1. monoclinic Zn16Ga2Se3S6Te9 (space group Cm), well-separated dopants: AM05 (remark: doubtful: it includes the strain energy of another functional's geometry) E_int of the pair (< 0 for attraction) -0.526 eV
2. monoclinic Al3Ga3As4Sb2 (space group Cm), (010) slab, film thickness 6.3 Å: PBE E_surf 0.64 J m⁻²
3. HfSSe, neutral Hf vacancy in a sheet, 36-atom cell: PBE ionization potential (IP) 6.18 eV
4. beta-InSe: HSE06@PBE computed Eg 1.02 eV; vs expt.: band gap = 1.34 eV (as the energy of the lowest free exciton, at 17 K, by optical absorption, on a single crystal)
5. monoclinic In6NP5 (space group P2), neutral phosphorus vacancy (V_P) (site 1 of 3), supercell size: 24 atoms, reference: pure elements: MACE-MPA-0 (machine-learned potential) formation energy 1.78 eV
6. monoclinic In2Al2S5O (space group C2), (100) slab, film thickness 9.1 Å: PBE computed Eg 0.98 eV
7. trigonal Pt2Al3 (space group P-3m1), (10-10) slab, film thickness 3.7 Å: PBE density of electronic states g(E) within roughly 0.2 eV on either side of the Fermi level 0.555 states/eV per atom
8. rhombohedral Pt3Te5Se (space group R3), neutral platinum-on-tellurium antisite defect (Pt_Te) (site 1 of 3), 36 atoms per supercell: PBE (remark: doubtful) density of electronic states g(E) within roughly 0.4 eV on either side of the Fermi level 0.363 states/eV per atom
9. Mo2S3Se (space group P-6m2), neutral S vacancy (site 2 of 3), 36-atom cell: LDA computed energy of the lowest unoccupied state relative to the highest occupied state 0.185 eV
10. hexagonal Co3Ga (space group P63/mmc), (0001) slab, film thickness 8.1 Å: PBEsol magnetization M 1.06 μB/atom
11. galena (PbS), (001) slab, film thickness 11.8 Å: PBE ionization potential (IP) 4.36 eV; vs expt.: PbS (Fm-3m): ionisation energy = 5 eV (photoemission threshold)
12. delta-WN (space group P-6m2), (11-20) surface, 5.7 Å film: PBEsol E_surf 2.02 J m⁻²
13. rhombohedral La2IrAgSb2 (space group R3m): MACE-MPA-0 (machine-learned potential) (remark: without LO-TO splitting) highest phonon wavenumber at q = 0 (without LO–TO splitting) 138 cm^-1
14. AgP2BiS6, 2D slab: r²SCAN (remark: doubtful) ionization potential (IP) 6.51 eV
15. Ge3SiO8 (space group C2), neutral O interstitial, 24-atom cell: PBE computed width of the largest electronic gap close to EF 2.811 eV, computed energy of the lowest unoccupied state relative to the highest occupied state 2.811 eV
16. orthorhombic TaMo (space group Cmmm), (100) slab, film thickness 8.1 Å: PET-OMAD-S (machine-learned potential) E_surf 3.35 J m⁻²
17. trigonal GaAlP2 (space group P3m1), (11-20) slab, film thickness 5.8 Å: HSE06@PBE ionization potential (IP) 6.17 eV
18. tetragonal LaIrGe3 (space group I4mm), silicon at the germanium position (Si_Ge) (4-fold site), 16.7% Si doping: r²SCAN unit-cell edge length a 4.421 Å, c-axis length 10.07 Å, average bond length at the dopant site (4 nearest neighbors) 2.538 Å, change in cell volume per atom -1.462 %
19. trigonal In3Al3SbP2As3 (space group P31m), (10-10) slab, film thickness 6.2 Å: PBEsol nearest-neighbor distance averaged over all atoms 2.442 Å, separation of the film's two opposite outermost atomic planes 4.861 Å, smallest interatomic separation 2.312 Å
20. beta-Ga2O3 (space group C2/m), (100) slab, film thickness 6.0 Å: LDA electron affinity χ 5.23 eV; vs expt.: electron affinity = 4 eV (single crystal, (100) face, photoemission spectroscopy)
21. monoclinic ZrSnSe4 (space group C2/m), 2D slab, 2 monolayers: LDA (VWN) density of electronic states g(E) within roughly 0.2 eV on either side of the Fermi level 0.248 states/eV per atom
22. monoclinic In4PAsSb2 (space group Cm), with +3% equibiaxial strain parallel to (001) in the ordered crystal's frame: LDA density of electronic states g(E) within roughly 0.4 eV on either side of the Fermi level 0.085 states/eV per atom
23. orthorhombic Sr2Ca2SiGe (space group Pmn21), (100) slab, film thickness 9.8 Å: PBEsol nearest-neighbor distance averaged over all atoms 2.990 Å, separation of the film's two opposite outermost atomic planes 7.909 Å, smallest interatomic separation 2.856 Å
24. Ru2Al3, (001)-oriented film, ~14 Å thick, outermost Al replaced by Ge: PBEsol nearest-neighbor distance averaged over all atoms 2.539 Å, thickness d from the bottommost to the topmost atom 12.69 Å, nearest-neighbour separation between a substitutional atom and the host film 2.523 Å
25. ScInN2, (110)-oriented film, around 9 Å thick, {100} surface in the parent cubic setting, substitutional Al on the outermost Sc sites: vdW-DF2 electron affinity χ 4.37 eV
26. 2H-MoS2 (space group P63/mmc), neutral sulfur vacancy (V_S), supercell size: 24 atoms, chemical potential limit: S-rich: LDA (remark: doubtful: it includes the strain energy of another functional's geometry) formation energy 3.49 eV
27. trigonal Mg2Zn4S3Se3 (space group P3m1), gallium at the zinc position (Ga_Zn) (site 2 of 4), substitution level 1/12: r²SCAN substitution energy 1.54 eV
28. monoclinic Ga3AlP2As2 (space group Pm): PBE (remark: doubtful) total (electronic + ionic) dielectric constant 13.3
29. trigonal Si3C2Ge (space group P3m1), neutral germanium vacancy (V_Ge), 24 atoms per supercell: GFN1-xTB (tight binding) density of electronic states g(E) within roughly 0.4 eV on either side of the Fermi level 0.269 states/eV per atom
30. B6PN5 (space group P31m): LDA hole effective mass (harmonic mean over directions) 0.673 m_e
31. hexagonal BP (space group P63/mmc), 2D slab, 3 monolayers: rVV10 energy of cleavage 0.39 J m⁻²
32. monoclinic Ge2SiC3 (space group Cm): PBE unit-cell edge length a 10.57 Å, b lattice parameter 3.209 Å, c-axis length 4.682 Å, crystal density 4.857 g/cc, nearest-neighbor distance averaged over all atoms 1.786 Å, conventional unit cell angle β 115.6 deg